compound & space group & case & functional & remark & result & lab value \\
\hline
Sn$_5$Si$_3$ & No. 156 & - & DFT-PBEsol & - & V/N 29 Å³/atom & - \\
Ta$_2$NbV$_2$C$_5$ & No. 71 & uniaxial [010] strain of +2.4% & DFT-PBE & - & d$_{max}$ from V to its first coordination shell 2.245 Å; avg. transverse strain ε$_T$ -0.353 % & - \\
ZnMgO$_2$ & No. 46 & uniaxial [010] strain of +2.25% & mBJ & - & harmonic mean of the directional hole effective masses 1.341 m_0 & - \\
β-Si$_3$N$_4$ & - & - & GLLB-SC & - & m$_e$* 0.41 m_0 & Si3N4 (amorphous): electron mass 0.5 m_e (film, approximate value) \\
Al$_2$TeSe & No. 160 & - & PET-OMat-S+D3(BJ) (machine-learned potential) & - & V/N 27 Å³/atom & - \\
Co$_2$PdPtSi$_4$ & No. 6 & uniaxial [010] strain of -3% & DFT-PBE & - & d$_{max}$ from Pt to its first coordination shell 2.919 Å; avg. transverse strain ε$_T$ 1.197 % & - \\
tetragonal TiPbO$_3$ & - & (001) plane strained biaxially by +2% & DFT-r2SCAN & without LO-TO splitting & highest-frequency Γ mode without LO–TO splitting 692 cm-1 & unstrained TiPbO3 (tetragonal perovskite, P4mm): highest zone-centre phonon 626.8 cm⁻¹ (ceramic, 300 K, unpolarised Raman) \\
Nb$_2$TaP$_3$ & No. 38 & - & DFT-PBEsol & - & formation energy -1.1 eV atom⁻¹ & - \\
AlTa$_6$GeC$_4$ & No. 187 & - & DFT-PBEsol & - & electronic density of states near the Fermi level (within about 0.4 eV) 0.319 states/eV per atom & - \\
Li2CdGe & P-6m2 & - & DFT-PBEsol & - & V/N 18 Å³/atom & - \\
TiSi2O6 & C2 & +2% uniaxial strain along [010], other dimensions held & DFT-r2SCAN & - & ⟨d$_{NN}$⟩ 1.641 Å; smallest first-neighbour distance of titanium 1.806 Å; d$_{max}$ from Ti to its first coordination shell 1.810 Å & - \\
ZnCdO$_2$ & No. 156 & in the MgZnO$_2$ lattice & DFT-HSE06 & - & calculated minimum direct band gap 0.810 eV & - \\
Zn$_2$CdMgS$_4$ & No. 38 & (010) plane strained biaxially by +2.4% & WC & - & m$_e$* 0.16 m_0 & - \\
Zr2HfSnTe8 & - & sheet, -1.6% biaxial strain in its plane & DFT (LDA) & - & electron work function 5.3 eV & - \\
TiP-type ZrAs & No. 194 & - & WC & - & stiffness matrix element C33 216.9 GPa; stiffness matrix element C44 119.0 GPa; ν$_{VRH}$ 0.269; speed of sound (longitudinal, polycrystalline) 5.746 km/s; polycrystalline shear wave velocity 3.231 km/s; Debye temperature Θ$_D$ from the average sound velocity 393.8 K & - \\
WTi & No. 11 & (001) plane strained biaxially by +1% & DFT (LDA) & - & V/N 15 Å³/atom & - \\
AlGa$_2$N$_3$ & No. 156 & +2.25% [1$\bar{1}$00]/[0001] shear strain & DFT-PBE & - & harmonic mean of the directional hole effective masses 0.450 m_0; strain energy 1.699 meV/atom; shear stress τ 2.137 GPa & - \\
AlBAs$_2$ & No. 160 & [1$\bar{1}$00] axis strained by +3.6%, remaining dimensions unchanged & DFT-PBE & - & ⟨d$_{NN}$⟩ 2.211 Å; smallest first-neighbour distance of arsenic 2.096 Å; d$_{max}$ from As to its first coordination shell 2.500 Å & - \\
TaAs & No. 109 & (001) plane strained biaxially by +0.5% & MACE-MPA-0 (machine-learned potential) & - & frequency of the lowest Γ-point optical mode (negative values denote imaginary frequencies) 111.0 cm-1 & - \\
rock salt LaP & No. 225 & - & PBE+D4 & - & modulus of rigidity (Hill average) 47.80 GPa; Hill Young's modulus E$_H$ 119.0 GPa; stiffness matrix element C11 181.8 GPa; stiffness matrix element C12 25.58 GPa; stiffness matrix element C44 34.01 GPa & - \\
FeKSSe & No. 9 & (001) plane strained biaxially by +1.2% & DFT-PBE & not the ground state & electronic density of states near the Fermi level (within about 0.2 eV) 0.513 states/eV per atom; spin polarisation in the vicinity of the Fermi level 49.03 %; maximum atom-resolved spin moment 2.207 μ_B; strain energy 0.636 meV/atom; average in-plane normal stress (+ tensile, − compressive) 0.358 GPa & - \\
TaHfN$_2$ & No. 187 & in the HfMoN$_2$ lattice & DFT-PBEsol & - & ⟨d$_{NN}$⟩ 2.206 Å; ⟨d⟩ from the Ta site to its 6 NNs 2.190 Å & - \\
AuBr & - & sheet & PW91 & - & harmonic mean of the directional hole effective masses 0.521 m_0; average in-plane Young's modulus of the sheet 7.94 N/m & - \\
Sc$_3$GaN$_4$ & No. 47 & - & rSCAN & - & calculated minimum direct band gap 0.888 eV & - \\